rev-vdW-DF2 run on ordered Bi2Te2.5S0.5 (Cm, monoclinic) finished: V/N = 33.5 Å³ per atom
r²SCAN+rVV10 run on marcasite FeS2 finished: V/N = 13.4 Å³ per atom; vs observed: volume 13.61 Å³/atom (diffraction)
HSEsol run on Ga2GeTe (I-42d) finished: V/N = 25.9 Å³ per atom
HSE06+D3 run on LaWN3 (R3c, rhombohedral) finished: V/N = 12.4 Å³ per atom
DFT (r2SCAN) run on GdCo3ZnB (P6/mmm, hexagonal) finished: V/N = 12.8 Å³ per atom
DFT (r2SCAN) run on CaNb2O(P4O13)(P2O7) (C2/m, monoclinic) finished: V/N = 14.6 Å³ per atom; vs observed: volume 14.41 Å³/atom (diffraction)
DFT (r2SCAN) run on Zr4Si3Sb5 (P-4m2, tetragonal) finished: V/N = 21.3 Å³ per atom
DFT (LDA) run on SrGa3Ge (I4mm, tetragonal) finished: V/N = 20.3 Å³ per atom
DFT (r2SCAN) run on BaLaCuTe3 (Pnma, orthorhombic) finished: V/N = 34.0 Å³ per atom; vs observed: volume 32.60 Å³/atom (diffraction)
DFT (r2SCAN) run on Nb6GeC3 (P21/m, monoclinic) finished: V/N = 14.3 Å³ per atom
DFT (r2SCAN) run on Dy6Mn23 (Fm-3m, cubic) finished: V/N = 17.7 Å³ per atom
r²SCAN+rVV10 run on monoclinic Sr2ScSbO6 finished: V/N = 12.9 Å³ per atom